Simulation summary

Nb₂O₆Ti (P4₂/mnm, No. 136) by r²SCAN → magnetic moment 0.00 μB per atom
La3Au4InSn2 (P3m1) by r²SCAN → volume 26.5 Å³ per atom
c-elemental silicon by GGA-PBE → shear modulus 62 GPa, Young's modulus 151 GPa; vs measured: shear modulus 64.1 GPa, Young's modulus 162 GPa
Ba₂BiO₆Os (R3̄, No. 148) by HSE → calculated least direct gap 2.39 eV
Ir₂LuPa (C2/m, No. 12) by GGA-PBEsol → formation energy -0.89 eV per atom
BeCa₂PdPt₂ (Cmcm, No. 63) by r²SCAN → density 9.31 g/cm³, cohesive energy 4.72 eV/atom, states at Fermi level 0.348 per eV per atom
Pa₃Sb₄ (I4̄3d, No. 220) by GGA-PBEsol → formation energy -0.53 eV per atom
ordered Cs₀.₅Rb₀.₅Br (Fm3̄m, No. 225) by r2SCAN+rVV10 → formation energy -2.01 eV per atom
Tl2CaSnTe4 (I-42m) by HSE → calculated band gap 1.15 eV
AlO₄Re (C2/m, No. 12) by r²SCAN → volume 9.7 Å³ per atom
TiNiSi-type CoMnSi by r2SCAN+rVV10 → largest atomic moment 3.33 μB, magnetisation 1.29 T, size of the spin polarisation at Fermi level 9 %, lead of parallel spins over the best other order 78 meV per magnetic atom; vs measured: ordered moment 2.6 μB (for Mn, 4.2 K, neutron diffraction)
orthorhombic barium dibromide (Pnma, No. 62) by r2SCAN+rVV10 → volume 33.6 Å³ per atom; vs measured: volume 33.90 Å³/atom (diffraction)
InTh (I4₁/amd, No. 141) by r²SCAN → density 9.50 g/cm³, energy above competing phases 23 meV/atom, cohesive energy 4.56 eV/atom, states at Fermi level 0.65 per eV per atom
SiTi₆W (Pm3̄, No. 200) by r²SCAN → largest atomic moment 0.53 μB, magnetisation 0.41 T, size of the spin polarisation at Fermi level 8 %, lead of parallel spins over the best other order 9 meV per magnetic atom
AsCsPb (R3m, No. 160) by HSE → calculated least direct gap 0.94 eV
LaP₂Ru₂ (I4/mmm, No. 139) by r²SCAN → density 7.53 g/cm³, cohesive energy 5.81 eV/atom, states at Fermi level 0.54 per eV per atom